According to DFT-r2SCAN, Hf₂CoNi₃Si₄ (Cm, no. 8) (shear strain of +0.75% between the [001] and [010] directions) has a ⟨d_NN⟩ of 2.356 Å, a minimum first-shell distance around Ni of 2.225 Å and a longest Ni–neighbour distance in the first coordination sphere of 2.256 Å.
According to rVV10, C4H5NO4S (P-1) has a modulus of rigidity (Hill average) of 5.42 GPa, a Hill Young's modulus E_H of 14.40 GPa and a Poisson's ratio (Voigt–Reuss–Hill average) of 0.328.
At the DFT-r2SCAN level, Mg3Y3AuSi2 (P-62m) shows a lowest q = 0 optical phonon frequency ν_opt (minus sign if imaginary) of 97.74 cm-1.
According to DFT-HSE06, Ru₃IrNiAl₅ (P4mm, no. 99) has a heat of formation of -0.9 eV per atom.
At the MACE-MPA-0 (machine-learned potential) level, KAu₂P (I-42d, no. 122) (remark: doubtful; without LO-TO splitting) shows a highest-frequency Γ mode without LO–TO splitting of 432 cm-1.
According to SCAN, Heusler VFe₂Al (under biaxial strain of +0.5% in the (001) plane) has an atomic volume of 11 Å^3/atom.
According to DFT-PBEsol, Ag7Ga (Fmmm) has a heat of formation of 0.0 eV per atom.
At the DFT-r2SCAN level, ordered LiTaSe₁.₅S₀.₅ (P3m1, no. 156) shows an elastic stiffness coefficient c33 of 122.1 GPa, an elastic stiffness coefficient c44 of 45.39 GPa, a Poisson's ratio (Voigt–Reuss–Hill average) of 0.218, a longitudinal wave speed c_L in a polycrystal of 4.470 km s⁻¹, an aggregate shear-wave velocity V_S of 2.685 km s⁻¹ and a θ_D^el of 340.5 K.
At the DFT-PBEsol level, WTi3O8 (Immm) (remark: doubtful: the average over energy may be far from the value at the Fermi level itself, and can even change the other way) shows a D(E) averaged from about 0.4 eV below to about 0.4 eV above E_F of 0.519 states/eV per atom.
At the PET-OMat-S (machine-learned potential) level, Y₆MoO₁₂ (R-3, no. 148) shows an atomic volume of 14 Å^3/atom.
At the optB88-vdW level, COS (R3m, no. 160) (under 1.5 GPa) shows an electron band mass of 1.64 m0.
At the MGGAC level, MnP-type MoAs shows an optical reflectance for 589 nm light of 46.40 %, a refractive index n (λ = 589 nm) of 3.194, an extinction coefficient at 589 nm of 2.499, a refractive index n (λ = 193 nm) of 2.092 and an extinction coefficient at 193 nm of 2.617.
According to DFT-PBEsol, monoclinic HfO₂ (under biaxial strain of -1.5% in the (001) plane) has a lattice parameter a of 5.001 Å, a b of 5.079 Å, a lattice parameter c of 5.316 Å, a mass density of 10.49 g/cm3, a ⟨d_NN⟩ of 2.044 Å and a minimum first-shell distance around Hf of 2.009 Å. Measurements on HfO2 (P21/c) find a = 5.116, b = 5.172, c = 5.295 Å (on the paper's own axes). Measurements on unstrained HfO2 (monoclinic, baddeleyite type, P21/c) find a density of 10.108 g/cm³ (298 K, X-ray density).
According to rVV10, C₁₁H₁₃ClN₂O (P-1, no. 2) (uniaxial [100] strain of +0.5%) (remark: doubtful) has an electron band mass of 5.19 m0.
At the TASK level, MgGeS₃ (C2/c, no. 15) shows a hole effective mass m_h* harmonically averaged over directions of 1.179 m0.
According to PET-OMat-S (machine-learned potential), ordered CsPt₂Se₀.₅S₂.₅ (Cm, no. 8) has a lowest q = 0 optical phonon frequency ν_opt (minus sign if imaginary) of 32.30 cm-1.
According to HSE06+D3(BJ), SiSe2 (P-3m1) has a calculated min. direct gap of 1.889 eV.
At the PET-OMat-S (machine-learned potential) level, CoC6N6H3 (P-31m) shows an atomic volume of 13 Å^3/atom.
According to DFT-r2SCAN, ordered Zr₀.₅Ti₀.₅O₂ (P2/c, no. 13) (under biaxial strain of -1% in the (010) plane) has a longest O–neighbour distance in the first coordination sphere of 1.943 Å and an ε_⊥ (normal to the (010) plane) of 1.158 %.
At the DFT-PBEsol level, CsLiSe (Cmcm, no. 63) shows a bulk modulus of 12 GPa.
At the PET-OMat-S (machine-learned potential) level, Rb2Si2Se5 (C2/c) (-3.6% biaxial strain in the (001) plane) shows an atomic volume of 34 Å^3/atom.
At the DFT-r2SCAN level, LaAlTiO₅ (C2/c, no. 15) shows an atomic volume of 13 Å^3/atom.
At the DFT-r2SCAN level, Ba₄PtAg (C2/m, no. 12) shows a calculated E_gap of 0.0 eV.
At the BEEF-vdW level, ordered ZnSe₀.₁₂₅Te₀.₈₇₅ (Pmm2, no. 25) (shear strain of +1.2% between the [100] and [001] directions) (remark: doubtful) shows an extinction coefficient at 589 nm of 0.259 and an extinction coefficient at 193 nm of 2.490.
According to DD-RSH-CAM, YLuC₃N₆ (R3, no. 146) (in the LuScC₃N₆ lattice) has a photon energy at which the absorption coefficient reaches 10 μm⁻¹ of 6.303 eV, an optical reflectance for 589 nm light of 9.542 %, a refractive index n (λ = 589 nm) of 1.894, an extinction coefficient at 589 nm of 0.000, a refractive index n (λ = 193 nm) of 2.935 and an extinction coefficient at 193 nm of 0.398.
According to DFT (LDA), Ba2CaNbS6 (C2/m) (at 4 GPa) has a calculated E_gap of 0.0 eV.
According to rSCAN, MnFePtNi (P4mm, no. 99) (under 12 GPa) (remark: not the ground state; doubtful: the cell's symmetry or starting geometry may have kept it from a lower structure) has a magnetization M of 1.9 Bohr magnetons per atom.
At the DFT-r2SCAN level, Cr₆GaGe (Pm-3, no. 200) shows a lattice parameter a of 4.541 Å, a mass density of 8.056 g/cm3, a ⟨d_NN⟩ of 2.334 Å, a minimum first-shell distance around Ge of 2.538 Å and a longest Ge–neighbour distance in the first coordination sphere of 2.538 Å.
At the PET-OMat-S (machine-learned potential) level, Lu3PbC (Pm-3m) shows a modulus of rigidity (Hill average) of 64.04 GPa, a Hill Young's modulus E_H of 153.8 GPa, an elastic stiffness coefficient c11 of 185.4 GPa, an elastic stiffness coefficient c12 of 35.65 GPa, an elastic stiffness coefficient c44 of 57.70 GPa and a Poisson's ratio (Voigt–Reuss–Hill average) of 0.201.
At the DFT-PBEsol level, Nb₂Ir₂GaBi (I-42d, no. 122) shows a bulk modulus of 179 GPa.
At the r2SCAN+D3(BJ) level, SbAs₅S₃Se₆ (Cm, no. 8) (uniaxial [100] strain of -3%) shows an electron band mass of 0.19 m0.
According to DFT-r2SCAN, ZrNbSi2As2 (P4mm) has a D(E) averaged from about 0.2 eV below to about 0.2 eV above E_F of 0.257 states/eV per atom, a modulus of rigidity (Hill average) of 93.69 GPa, a Hill Young's modulus E_H of 230.8 GPa, an elastic stiffness coefficient c11 of 265.8 GPa, an elastic stiffness coefficient c12 of 76.96 GPa and an elastic stiffness coefficient c13 of 77.33 GPa.